Computed values

## SrO2 [I4/mmm]
r²SCAN+rVV10 results
G_Hill: 51.75 GPa
Hill Young's modulus E_H: 130.7 GPa
elastic constant C11: 182.8 GPa
elastic constant C12: 74.82 GPa
elastic constant C13: 41.65 GPa

## C15 V2Zr [#227]
PET-OMat-S (machine-learned potential) results
average volume per atom: 16.5 Å³/atom
measured: volume = 17.23 Å³/atom (diffraction)

## ordered Hf0.25Zr0.25Ti0.5O2 [#38]
HSE results
computed VBM–CBM gap: 3.96 eV

## zinc-blende ZrC [F-43m]
GGA-PBEsol results
average volume per atom: 16.1 Å³/atom
measured: ZrC (Fm-3m): volume = 12.98 Å³/atom (298 K, diffraction)

## Zr2CoAuIn [Cmmm]
r²SCAN results
remark: doubtful: the k-mesh, or the interpolation on it, may be too coarse
D(E) averaged from about 0.2 eV below to about 0.2 eV above E_F: 0.501 states/eV per atom

## S2Se2TaW, freestanding sheet, uniaxially strained in-plane by -0.8%, normal to a shortest lattice vector
r²SCAN results
D(E) averaged from about 0.2 eV below to about 0.2 eV above E_F: 0.393 states/eV per atom
E_strain: 0.864 meV atom⁻¹
2D uniaxial stress σ (positive in tension): -0.955 N/m

## 2H-Si, (10-10) biaxial strain, ε = -0.5%
DFT-LDA results
remark: doubtful: the gap is so narrow that the bands may be inverted
electron band mass: 0.26 m0
measured: unstrained Si (phase not stated): electron mass = 0.19 m_e (smallest effective mass)

## MnS2Zn [#8], (001) biaxial strain, ε = +0.75%
GGA-PBEsol results
lattice parameter a: 6.530 Å
cell length b: 3.841 Å
unit cell dimension c: 6.290 Å
calculated density: 3.883 g/cc
average nearest-neighbor distance ⟨d_NN⟩: 2.316 Å
min. Mn–1NN distance: 2.306 Å

## CaI2 [#186]
HSE06@PBE results
computed smallest valence-to-conduction band gap at the same k-point: 5.245 eV

## Cd2AsBr [P3m1]
GGA-PBE results
average volume per atom: 32.9 Å³/atom

## fluorite-type CoSi2, at 3 GPa
GFN1-xTB (tight binding) results
remark: without LO-TO splitting
highest Γ-point phonon frequency: 352 cm⁻¹

## SeZn, (001) biaxial strain, ε = +3.6%
WC results
electron band mass: 0.09 m0
measured: unstrained SeZn (zincblende, F-43m): electron mass = 0.145 m_e (300 K)

## In4NP2Sb [#8]
PET-MAD-S 1.6 (machine-learned potential) results
ΔH_f: -0.15 eV atom⁻¹

## AlCoO3 [#148], at 9 GPa
GGA-PBEsol results
softest optical mode frequency at q = 0 (negative if unstable): 317.8 cm⁻¹

## rock-salt NZr [#225]
revTPSS results
average volume per atom: 12.0 Å³/atom
measured: volume = 11.99 Å³/atom (diffraction)

## ZrCl4 [P2/c], +1.2% uniaxial strain along [100]
PET-MAD-S 1.6+D3(BJ) (machine-learned potential) results
average volume per atom: 27.5 Å³/atom
measured: unstrained ZrCl4 (P2/c): volume = 27.82 Å³/atom (diffraction)

## PdTi [#166]
MEAM (force field) results
relative energy E_rel vs. the CsCl-type polymorph: 230.8 meV atom⁻¹

## MnS4V [#187]
PBE+D3(BJ) results
ΔH_f: -0.80 eV atom⁻¹

## NbWO4 [Cmmm], -2.4% uniaxial strain along [100]
GGA-PBEsol results
E_strain: 12.38 meV atom⁻¹
σ (uniaxial, tension positive): -14.77 GPa

## TaTi [#164]
PBE+SOC results
D(E) averaged from about 0.2 eV below to about 0.2 eV above E_F: 1.417 states/eV per atom
mean carrier speed at the Fermi energy: 2.823 10⁵ m/s

## L11 PdPt
DFT-LDA results
average volume per atom: 14.5 Å³/atom

## CsCl-type NiSi
PW91 results
remark: doubtful: it includes the strain energy of another functional's geometry
relative energy E_rel (reference: P213 structure): 127.1 meV atom⁻¹

## paraelectric LiNbO3 [R-3c]
GGA-PBEsol results
calculated density: 4.641 g/cc
average nearest-neighbor distance ⟨d_NN⟩: 1.970 Å
lattice parameter a: 5.182 Å
unit cell dimension c: 13.65 Å
⟨d_NN⟩ (Nb site, 6-fold coordination): 1.980 Å
measured: a = 5.138, c = 13.499 Å (diffraction); LiNbO3 (R3c): density = 4.64 g/cm³ (298 K)

## CaO6Ta2 [#136]
PET-OMat-S (machine-learned potential) results
remark: without LO-TO splitting
highest Γ-point phonon frequency: 841 cm⁻¹

## B3 AlP, -1.5% strain applied along the [001] axis
GGA-PBE results
computed smallest valence-to-conduction band gap at the same k-point: 3.072 eV
measured: unstrained AlP (cubic, F-43m): smallest direct gap = 3.6 eV (4.2 K, at Γ point)

## ordered Hf0.25Ti0.75O2 [#10]
GGA-PBEsol results
ΔH_f: -3.24 eV atom⁻¹

## CrF3 [R-3c], +2.4% biaxial strain in the (0001) plane
GGA-PBEsol results
average volume per atom: 12.0 Å³/atom

## Co2MnPd2 [#160], (0001) biaxial strain, ε = -2.4%
GGA-PBEsol results
average volume per atom: 12.4 Å³/atom

## Ag3Cu2GaNi2 [#47], at 12 GPa
GGA-PBE results
maximum distance from Cu to its first-shell neighbors: 2.714 Å
ΔV/V: -7.589 %

## Ga3O6Sc [#155]
MACE-MPA-0+D3(BJ) (machine-learned potential) results
average volume per atom: 10.3 Å³/atom

## Au2O3 [#43], +0.8% strain applied along the [001] axis
GGA-PBEsol results
lattice parameter a: 10.44 Å
cell length b: 12.79 Å
unit cell dimension c: 3.941 Å
calculated density: 11.15 g/cc
average nearest-neighbor distance ⟨d_NN⟩: 1.979 Å
min. Au–1NN distance: 1.959 Å
measured: Au2O3 (Fdd2): a = 10.52, b = 12.827, c = 3.838 Å (diffraction, on the paper's own axes); unstrained Au2O3 (Fdd2): density = 11.33 g/cm³

## AsLaMnO [#129], at 4 GPa
DFT-LDA results
remark: doubtful: the gap is so narrow that the bands may be crossed or inverted
computed VBM–CBM gap: 0.06 eV
measured: AsLaMnO (tetragonal, P4/nmm) at ambient pressure: band gap = 1.07 eV (ceramic, DC resistivity)